Calculated properties

We ran r2SCAN meta-GGA on the (110) face of PtPd₅Ag₄ (P4/mmm) (3.9 Å film) (remark: doubtful) and found that its average DOS within approximately ±0.2 eV of the Fermi level is 1.078 states/eV per atom.
We ran HSE06 hybrid DFT on In-site Cd (site 2 of 2) in NaScIn₂Cl₆ (R3) (1 in 8) and found that its calculated max. energy gap near EF is 1.663 eV, its calculated electronic gap between occupied and empty levels is 1.419 eV, its total magnetic moment per cell is 1 μB and its maximum local spin moment is 0.513 μB.
When the (100) face of YTaAl (P4/nmm) (8.1 Å film) is calculated with DFT (PBEsol), the surface formation energy is 1.71 J m⁻².
We ran EV93 on a neutral vacancy on the Pd sublattice (next to 7 Ag, 1 Mg and 4 Pd) in MgPd₆Ag₅ (C2/m) (36-atom cell) and found that its average DOS within approximately ±0.4 eV of the Fermi level is 0.436 states/eV per atom.
We ran SevenNet-0 (machine-learned potential) on the (001) face of TlFeBr₄ (Pnna) (15.2 Å film) (remark: not the ground state) and found that its surface formation energy is 0.02 J m⁻².
When the (010) face of Ag₂ClBr (Fmm2) (17.7 Å film) is calculated with HSE06 hybrid DFT, the conduction band minimum below the vacuum level is 3.99 eV.
When ZrPtZn (P-62m) is calculated with PET-MAD-S 1.6 (machine-learned potential), the compression modulus is 151 GPa.
We ran DFT (PBEsol) on the (100) face of Pb₃Sn₂S₄Se (I4mm) (8.3 Å film) and found that its VBM depth below vacuum is 4.35 eV.
We ran GAM on the (001) face of ScZrGe (P4/nmm) (22.5 Å film) and found that its average DOS within approximately ±0.2 eV of the Fermi level is 0.824 states/eV per atom.
When the (100) surface of KLiZnTe2 (I-4m2) (8.7 Å film) is calculated with DFT (PBEsol), the conduction band minimum below the vacuum level is 3.25 eV.
We ran DFT-LDA on the (001) face of Ir₂NiO₆ (P4₂/mnm) (9.2 Å film) (remark: doubtful) and found that its vacuum work function is 5.29 eV.
When Cd₂TeSe (P3m1) is calculated with r2SCAN meta-GGA, the me* is 0.09 m_e.
When the (001) face of Ca₃InGa (Cmcm) (7.9 Å film) is calculated with DFT (PBEsol), the vacuum work function is 3.23 eV.
We ran r²SCAN+D3(BJ) on AlInSe₅ (Cc) and found that its directionally averaged hole effective mass (harmonic mean) is 1.256 m_e and its alloy formation enthalpy from the Cc parent compounds In₂Se₅ and Al₂Se₅ is 10.07 meV per atom.
When Mg0.25Zn0.75O (alloy, wurtzite, P63mc) is measured, the band gap is 3.8 eV (film, 300 K, optical absorption). When the (100) face of MgZn₃O₄ (C2/m) (11.0 Å film) is calculated with HSEsol, the calculated band gap Eg is 3.22 eV.
When the (010) face of Mg₂Pt₃Pd₈ (P-1) (11.8 Å film) is calculated with r2SCAN meta-GGA, the vacuum work function is 4.49 eV.
We ran MACE-MPA-0 (machine-learned potential) on Pt-site Ir (next to 6 Al, 2 Ni and 4 Pt) in Pt₃NiAl₂ (C2/m) (1 in 18) and found that its ΔE_sub is 0.50 eV.
When Ta-site Re in TaCr₂ (Fd-3m) (1 in 8) is calculated with r2SCAN meta-GGA, the a is 6.867 Å, the average distance from the dopant site to its 16 nearest neighbors is 2.867 Å and the atomic volume change ΔΩ/Ω0 is -1.159 %.
We ran r2SCAN meta-GGA on Cr₂Fe (Fmmm) and found that its net spin moment is 0.71 μB/atom.
We ran DFT (PBEsol) on the (110) surface of Au3Cu2 (I4/mmm) (8.0 Å film) and found that its calculated band gap Eg is 0.00 eV.
When Cd₅HgS₅Se (Pm) is calculated with Stillinger-Weber (force field), the GH is 36.55 GPa, the VRH-averaged elastic modulus E is 91.23 GPa, the max. Γ phonon freq. (computed cell) is 375.2 cm⁻¹, the alloy formation enthalpy from the R3m parent compounds Cd₆S₅Se and Hg₆S₅Se is 1.163 meV per atom, the isotropic Poisson ratio (VRH) is 0.248 and the longitudinal sound velocity vl (polycrystalline) is 4.466 km/s.
When a neutral Ga vacancy (next to 8 Ga and 4 Hf) in ScHfGa6 (P4/mmm) (32-atom cell, from the pure elements) is calculated with r²SCAN+SOC (remark: doubtful: it includes the strain energy of another functional's geometry), the ΔEf is 0.38 eV.
When neutral Cu at an interstitial site in In₈N₅P₃ (Pm) (32-atom cell) is calculated with HSE06 hybrid DFT, the average DOS within approximately ±0.4 eV of the Fermi level is 0.065 states/eV per atom.
We ran DFT (PBEsol) on the (101) face of Mg₃Au₂Zn (P4/mmm) (9.4 Å film) and found that its average DOS within approximately ±0.2 eV of the Fermi level is 0.389 states/eV per atom.